At the MACE-MPA-0 (machine-learned potential) level, monoclinic ordered AgAlSe0.5S1.5 in C2 (biaxially strained by +3% in the (001) plane) shows a volume of 23 Å³/atom. According to DFT (PBEsol), rhombohedral Ge7S2Se5 in R-3m has a volume of 22 Å³/atom. At the DFT (PBE) level, tetragonal LaCuOTe in P4/nmm shows a volume of 21 Å³/atom. According to DFT-LDA, half-Heusler TiCoSb in F-43m has a volume of 16 Å³/atom. According to DFT (PBEsol), rhombohedral NiO in R-3m (ε_[0001] = -2.4%, uniaxial) has a volume of 9 Å³/atom. When unstrained NiO (Fm-3m) is measured, the volume is 9.08 Å³/atom (diffraction). According to r2SCAN+rVV10, hexagonal PbCdTe2 in P-6m2 has a volume of 41 Å³/atom. At the rigid-ion Morse (force field) level, GeSi2O6 in C222 (-0.8% biaxial strain in the (010) plane) shows a volume of 15 Å³/atom. According to PET-OMAD-S (machine-learned potential), monoclinic ordered CdSe0.4Te0.6 in C2/m has a volume of 25 Å³/atom.